Calculated properties

Task: estimate the PBEsol result for La₂YScO₆ in P-6m2.
Answer: cell volume per atom 19.3 A^3/atom

Q: What does MACE-MPA-0 (machine-learned potential) give for NiSi2 in Pnnm?
A: The cell volume per atom is 13.8 A^3/atom.
Measurements on NiSi2 (Fm-3m) find a volume of 13.17 Å³/atom (diffraction).

Q: What does r²SCAN give for VO in P4/nmm?
A: The cell volume per atom is 8.8 A^3/atom.
Experiment gives VO (Fm-3m) a volume of 8.74 Å³/atom (diffraction).

Q: What does PET-OMat-S (machine-learned potential) give for Ga₂Al₃N₅ in Imm2 (at a pressure of 20 GPa)?
A: The cell volume per atom is 10.1 A^3/atom.

Q: What does r2SCAN+SOC give for Nb₂Pb in I4/mmm?
A: The cell volume per atom is 19.8 A^3/atom.

Task: estimate the vdW-DF2 result for Hg2SSe in P3m1.
Answer: cell volume per atom 32.1 A^3/atom

Q: What does r²SCAN give for Mg₂SSe in R-3m (at a pressure of 10 GPa)?
A: The cell volume per atom is 17.0 A^3/atom.

Q: What does WC give for AlBN₂ in Pmc2₁ (at a pressure of 6 GPa)?
A: The cell volume per atom is 7.9 A^3/atom.

Q: What does HSEsol give for MgCdZn₂S₄ in Cm?
A: The cell volume per atom is 21.3 A^3/atom.

Task: estimate the PBEsol result for BaNiZnAs₂ in I-4m2.
Answer: cell volume per atom 20.3 A^3/atom

Q: What does AM05 give for Ba₄SbTe₂Cl in I4/mmm?
A: The cell volume per atom is 41.3 A^3/atom.

Task: estimate the MS-B86bl result for hexagonal Ni₂P.
Answer: cell volume per atom 10.8 A^3/atom
In experiments on it, the volume is 11.17 Å³/atom (diffraction).

Q: What does HSE06 give for AlB₂ in P6/mmm (uniaxial strain ∥ [0001]: -1%)?
A: The cell volume per atom is 8.4 A^3/atom.

Task: estimate the optB88-vdW result for L11 PtCu in R-3m.
Answer: cell volume per atom 14.1 A^3/atom

Task: estimate the PET-MAD-S 1.6 (machine-learned potential) result for Cd3SeTe2 in P-4m2.
Answer: cell volume per atom 33.1 A^3/atom

Task: estimate the PET-MAD-S 1.6+D3(BJ) (machine-learned potential) result for CsHS in P2₁/m.
Answer: cell volume per atom 29.4 A^3/atom

Task: estimate the PBE0 result for M-YTaO₄ (uniaxial strain ∥ [100]: +1%).
Answer: cell volume per atom 12.3 A^3/atom
Experimentally, unstrained YTaO4 (P2/c) has a volume of 12.22 Å³/atom (diffraction).

Q: What does PET-OMat-S (machine-learned potential) give for CuAgMnSiTe₄ in I-4?
A: The cell volume per atom is 29.3 A^3/atom.

Q: What does rMS-RPBEl give for In₂Ga₃As₃Bi₂ in R3m (remark: doubtful: the cell isn't fully relaxed)?
A: The cell volume per atom is 29.3 A^3/atom.

Q: What does r²SCAN give for In₂Ga₃AsBi₄ in R3m?
A: The cell volume per atom is 32.7 A^3/atom.

Q: What does r2SCAN-L give for PtAl4 in R-3m?
A: The cell volume per atom is 15.6 A^3/atom.

Task: estimate the HSE06 result for BaMgS₂ in Cmcm.
Answer: cell volume per atom 26.3 A^3/atom

Q: What does PET-OMAD-S (machine-learned potential) give for Au4AgIn in C2/m (+1.6% uniaxial strain along [001])?
A: The cell volume per atom is 17.6 A^3/atom.

Q: What does r2SCAN-L give for A15 Zr₃Sn?
A: The cell volume per atom is 22.4 A^3/atom.
In experiments on Zr3Sn (Pm-3n), the volume is 22.31 Å³/atom (diffraction).